HSE06 hybrid DFT predicts that VSe in Cmcm (+1.5% uniaxial strain along [010]) has a largest atomic spin magnetic moment of 2.513 μB. HSE06 hybrid DFT gives KIn2TiCl6 in R3, no. 146 (-1% [1-100] uniaxial strain) a largest atomic spin magnetic moment of 0.888 μB. HLE17 gives chromium(III) oxide in Immm, no. 71 (up-up-down magnetic order) a largest atomic spin magnetic moment of 2.979 μB. Measurements on Cr2O3 (corundum, R-3c) find an ordered moment of 2.76 μB (for Cr, extrapolated to 0 K). r2SCAN meta-GGA predicts that Mn2NiZnC in P4/mmm, no. 123 (parallel spin alignment) has a largest atomic spin magnetic moment of 3.409 μB. HSE06 hybrid DFT predicts that PtNiF2 in R-3m, no. 166 (+3.6% biaxial strain parallel to (0001)) has a largest atomic spin magnetic moment of 1.753 μB. DFT-LDA gives La2Rh4NiAs3 in P-4m2 (remark: doubtful) a largest atomic spin magnetic moment of 0.012 μB. r2SCAN+SOC gives Co2Pt in C2/m (spins parallel) a largest atomic spin magnetic moment of 1.947 μB and a largest absolute orbital contribution to an atom's magnetic moment of 0.064 μB. r2SCAN meta-GGA gives Cs2KTbCl6 in Fm-3m a largest atomic spin magnetic moment of 5.807 μB. HSE06 hybrid DFT predicts that BaCaRuAlO6 in F-43m, no. 216 (remark: not the ground state) has a largest atomic spin magnetic moment of 1.768 μB. DFT (PBEsol) gives CuMnO2 in P-1, no. 2 (-0.5% [100] uniaxial strain) a largest atomic spin magnetic moment of 3.470 μB, a strain-induced change in total energy of 0.199 meV atom⁻¹ and an applied uniaxial stress (σ > 0 for tension) of -0.946 GPa. Measurements on unstrained CuMnO2 (triclinic low-temperature crednerite (C-1 setting), P-1) find an ordered moment of 3.03 μB (for Mn, 4 K, neutron powder diffraction). r2SCAN meta-GGA predicts that Sr2CuCrO3S in Pmmn, no. 59 (++−− spin pattern) has a largest atomic spin magnetic moment of 2.618 μB and a magnetic energy difference ΔE vs. the FM-start calculation of -4.874 meV per Cr atom. HSE06 hybrid DFT predicts that MgMnF6 in Fm-3m, no. 225 (moments alternating up-down-up-down) has a largest atomic spin magnetic moment of 2.830 μB. HSE06 hybrid DFT predicts that V2GaS4 in I41/amd (-2% uniaxial strain along [110]) has a largest atomic spin magnetic moment of 2.063 μB. r2SCAN meta-GGA predicts that MnTiF6 in Fm-3m (-1% biaxial strain in the (111) plane) has a largest atomic spin magnetic moment of 4.486 μB. DSH gives Gd2CN2O2 in P-3m1, no. 164 (+1.6% biaxial strain parallel to (0001)) a largest atomic spin magnetic moment of 6.927 μB. HSE06+D3 gives C16H24I4CuN2 in C2, no. 5 a largest atomic spin magnetic moment of 0.409 μB.